Calculated properties

formula & symmetry & measured & method & Co spin moment [Bohr magnetons] \\
\hline
LuCoC$_2$ & Amm2, No. 38 & - & rev-vdW-DF2 & 0.00 \\
CdCl2-type CoCl2 & R-3m & ordered moment = 3.1 μB (rhombohedral, for Co, neutron diffraction) & BEEF-vdW & 2.55 \\
rutile-type CoF$_2$ & - & ordered moment = 2.57 μB (rutile, powder, for Co, neutron diffraction) & optB88-vdW & 2.51 \\
Cu$_2$CoSnS$_4$ & I-42m, No. 121 & - & HSEsol & 2.45 \\